DFT results

* CaTiO$_{3}$ (Pm$\bar{3}$m, no. 221), in the unit cell of CaZrO$_{3}$: PBEsol calculated lowest direct bandgap 2.020 eV [measured: unstrained CaTiO3 (orthorhombic perovskite, Pnma): smallest direct gap 3.5 eV (Gamma-Gamma, approximate)]
* GaAl$_{2}$BN$_{4}$ (Pm, no. 6): HSE06@PBE calculated lowest direct bandgap 4.499 eV
* CdHg$_{3}$Se$_{4}$ (P$\bar{4}$3m, no. 215): LDA (remark: without LO-TO splitting) highest phonon wavenumber at q = 0 (without LO–TO splitting) 187 cm^-1
* CdSnO$_{2}$ (P4/nmm, no. 129), at 1 GPa: HSEsol calculated bandgap energy 1.65 eV
* K$_{3}$TaV$_{2}$O$_{9}$ (P4/mmm, no. 123): PBEsol mean atomic volume 11.5 Å³/atom
* Nb$_{2}$CN (P3m1, no. 156), uniaxial [1$\bar{1}$00] strain of -1%: PBE unit cell dimension a 3.274 Å, unit-cell edge length c 5.842 Å, D$_{calc}$ 6.434 g/cm^3, mean nearest-neighbour distance 2.031 Å, shortest bond length from N to its first coordination sphere 2.030 Å, longest N–neighbour distance in the first coordination sphere 2.116 Å
* HfO$_{2}$ (P3$_{1}$21, no. 152): SevenNet-l3i5+D3(BJ) (machine-learned potential) (remark: doubtful) energy relative to the rutile phase 367.6 meV atom⁻¹
* La$_{4}$Ni$_{3}$O$_{10}$ (I4/mmm, no. 139), biaxially strained by -0.8% in the (001) plane: PBEsol mean atomic volume 11.5 Å³/atom [measured: unstrained La4Ni3O10 (Cmce): volume 12.16 Å³/atom (diffraction)]
* RbZn2AsS (I-4m2): r2SCAN0 calculated bandgap energy 1.76 eV
* Ta2NbC3 (P-3m1), at 6 GPa: PBE volume strain ε$_{V}$ -1.812 %
* Ge$_{3}$C (P3m1, no. 156): PBE density of states N(E) averaged over approximately E$_{F}$ ± 0.2 eV 0.190 states/eV per atom, mean carrier speed at the Fermi energy 4.432 10⁵ m/s
* Mo$_{2}$SeTe$_{3}$ (P3m1, no. 156), biaxially strained by -1.5% in the (0001) plane: PBE+D3(BJ) hole eff. mass (directional harmonic avg.) 2.564 m_0, strain energy per atom 5.937 meV atom⁻¹, avg. in-plane stress (+ = tension) -2.735 GPa
* Y$_{2}$NiCoO$_{6}$ (P$\bar{6}$m2, no. 187): HSE06 (remark: not the ground state) largest on-site spin moment 1.747 μ_B
* trirutile-type MgTa$_{2}$O$_{6}$, at 4 GPa: PBEsol (remark: without LO-TO splitting) highest phonon wavenumber at q = 0 (without LO–TO splitting) 897 cm^-1
* Cu7Ga (P2/m): PBEsol N(E$_{F}$) 0.328 states/eV per atom
* wurtzite AlAs (P63mc): PBE (remark: without LO-TO splitting) highest phonon wavenumber at q = 0 (without LO–TO splitting) 349 cm^-1 [measured: AlAs (zinc blende, F-43m): highest zone-centre phonon 363 cm⁻¹ (Raman)]
* Ti4CN3 (R-3m), +3% biaxial strain in the (0001) plane: CHGNet 0.3.0 (machine-learned potential) mean atomic volume 10.0 Å³/atom
* Nb$_{4}$AsP$_{3}$ (Pmm2, no. 25): LDA (remark: doubtful: it includes the strain energy of another functional's geometry) formation energy -1.02 eV atom⁻¹
* Ga$_{2}$TeSe (P$\bar{6}$m2, no. 187), at 1 GPa: rVV10 minimum optical phonon frequency ω$_{min}$ at the Γ point (imaginary modes negative) 23.86 cm^-1
* GaPb (C2/m, no. 12): PBEsol D$_{calc}$ 9.546 g/cm^3, mean nearest-neighbour distance 2.963 Å, unit cell dimension a 11.22 Å, unit-cell parameter b 3.418 Å, unit-cell edge length c 5.409 Å, β (conventional cell) 111.7 degrees
* ilmenite-type LiNbO$_{3}$: revPBE (remark: doubtful) average electron effective mass 2.54 m_0
* WMoO$_{4}$ (Cmmm, no. 65): MACE-MPA-0 (machine-learned potential) (remark: doubtful: it relaxed to a cell whose proportions differ from the given one's by over 8%) minimum optical phonon frequency ω$_{min}$ at the Γ point (imaginary modes negative) 126.2 cm^-1
* TiNb$_{2}$CN$_{2}$ (P3m1, no. 156): PBEsol mean atomic volume 10.3 Å³/atom
* BiSbBr6, sheet: LAK VBM depth below vacuum 6.91 eV
* pyrite-type MgO$_{2}$, +1% (110) biaxial strain, out-of-plane dimension fixed: LDA (remark: without LO-TO splitting) highest phonon wavenumber at q = 0 (without LO–TO splitting) 919 cm^-1
* Pt$_{3}$Cd$_{3}$Ga$_{2}$ (Pmm2, no. 25): r2SCAN (remark: doubtful: it includes the strain energy of another functional's geometry) formation energy -0.30 eV atom⁻¹
* cubic SnO$_{2}$ (Pa$\bar{3}$, no. 205): PBE calculated lowest direct bandgap 0.623 eV [measured: SnO2 (P42/mnm): band gap 3.5 eV (approximate)]
* PtTe2 (P-3m1), -1% biaxial strain in the (10-10) plane: LDA density of states N(E) averaged over approximately E$_{F}$ ± 0.2 eV 0.437 states/eV per atom
* Sn3Si (P-4m2), -4.5% biaxial strain in the (100) plane: LDA mean atomic volume 28.2 Å³/atom
* alpha-CsSnI$_{3}$: PET-OMat-S (machine-learned potential) formation energy -1.08 eV atom⁻¹
* BaSn (Cmcm, no. 63): LDA+SOC density of states N(E) averaged over approximately E$_{F}$ ± 0.2 eV 0.409 states/eV per atom, mean carrier speed at the Fermi energy 3.250 10⁵ m/s
* Fe$_{5}$Ni (P$\bar{6}$m2, no. 187): LDA magnetization M 0.00 μB/atom